First-principles data

According to r2SCAN+rVV10, Bi8Ga15MnP8 (C2, No. 5) has an enthalpy of formation of -0.2 eV atom⁻¹.

According to hybrid DFT (HSE06), WMg3N4 (Pmn2_1, No. 31) has an enthalpy of formation of -0.9 eV atom⁻¹.

According to DFT (r2SCAN), Mg2Rh3P3 (Immm) has an enthalpy of formation of -0.7 eV atom⁻¹.

At the r2SCAN+rVV10 level, CdAg2GeTe4 (I-4, No. 82) shows an enthalpy of formation of -0.2 eV atom⁻¹.

At the DFT (r2SCAN) level, TcV7Ag8F48 (P-1, No. 2) shows an enthalpy of formation of -2.5 eV atom⁻¹.

At the r2SCAN+U level, Ca7YCo2O12 (R3) shows an enthalpy of formation of -2.8 eV atom⁻¹.

According to DFT (r2SCAN), RhTiGe (Ima2, No. 46) has an enthalpy of formation of -0.8 eV atom⁻¹.

At the hybrid DFT (HSE06) level, WY6O12 (R-3, No. 148) shows an enthalpy of formation of -3.5 eV atom⁻¹. In the lab, it shows a formation enthalpy of -3.6515 eV/atom.

According to r2SCAN+rVV10, Sn3AgK3Se8 (P4/nbm, No. 125) has an enthalpy of formation of -0.8 eV atom⁻¹.

According to r2SCAN+rVV10, Bi4Hg3Sr3 (I-43d, No. 220) has an enthalpy of formation of -0.7 eV atom⁻¹.

At the DFT (r2SCAN) level, RhHoO3 (Pnma, No. 62) shows an enthalpy of formation of -2.5 eV atom⁻¹.

According to r2SCAN+rVV10, Pt3Ce3Sb4 (I-43d, No. 220) has an enthalpy of formation of -1.2 eV atom⁻¹.

According to DFT (r2SCAN), LiYGa4 (P-6m2) has an enthalpy of formation of -0.6 eV atom⁻¹.

At the r2SCAN+rVV10 level, MnP-type VAs (Pnma) (no spin) shows an enthalpy of formation of -0.6 eV atom⁻¹.

At the r2SCAN+rVV10 level, Al2NiSe4 (P-3m1, No. 164) shows an enthalpy of formation of -0.8 eV atom⁻¹.

According to r2SCAN+U, Ti16Fe12CdCa3O48 (R3, No. 146) has an enthalpy of formation of -2.7 eV atom⁻¹.

At the DFT (r2SCAN) level, B2 HfCo (Pm-3m) (no spin) shows an enthalpy of formation of -0.2 eV atom⁻¹. When HfCo (Pm-3m) is measured, the formation enthalpy is -85.6 kJ/mol (298 K, direct synthesis calorimetry).

According to HSE06+D3, Zn2TeSe (P-4m2, No. 115) has an enthalpy of formation of -0.7 eV atom⁻¹.

At the DFT (r2SCAN) level, SnZr8Si7O32 (I-4, No. 82) shows an enthalpy of formation of -3.3 eV atom⁻¹.

At the r2SCAN+rVV10 level, PbLa2Te (R-3m, No. 166) shows an enthalpy of formation of -1.4 eV atom⁻¹.

According to HSEsol, Sn16Zn15BSb32 (P-4, No. 81) has an enthalpy of formation of -0.1 eV atom⁻¹.

According to DFT (r2SCAN), BeAg2GeS4 (I-4, No. 82) has an enthalpy of formation of -0.5 eV atom⁻¹.

According to DFT (r2SCAN), AgS2 (Pa-3, No. 205) has an enthalpy of formation of -0.1 eV atom⁻¹.

At the hybrid DFT (HSE06) level, Cs24Cr7WO28 (P1) shows an enthalpy of formation of -1.7 eV atom⁻¹.

At the DFT (r2SCAN) level, Fe5Al4Si (P4/mmm) shows an enthalpy of formation of -0.2 eV atom⁻¹.

According to DFT (r2SCAN), beta-SrSi2 has an enthalpy of formation of -0.4 eV atom⁻¹. Experimentally, SrSi2 (I41/amd) has a formation enthalpy of -120.9 kJ/mol (298 K, Knudsen effusion mass spectrometry and weight loss).

According to r2SCAN+rVV10, Ca3C3Br2 (Cmcm, No. 63) has an enthalpy of formation of -1.1 eV atom⁻¹.

At the DFT (r2SCAN) level, Ag9Cu11 (Cm, No. 8) shows an enthalpy of formation of 0.1 eV atom⁻¹.

According to DFT (r2SCAN), LaRhSi3 (I4mm) has an enthalpy of formation of -0.9 eV atom⁻¹.

At the r2SCAN+U+rVV10 level, Mo7WBr16Cl8 (Cm, No. 8) shows an enthalpy of formation of -1.0 eV atom⁻¹.

According to DFT (r2SCAN), La3B2N4 (Immm, No. 71) has an enthalpy of formation of -1.5 eV atom⁻¹.

According to r2SCAN+rVV10, Al2LiTe3I (Cm, No. 8) has an enthalpy of formation of -0.7 eV atom⁻¹.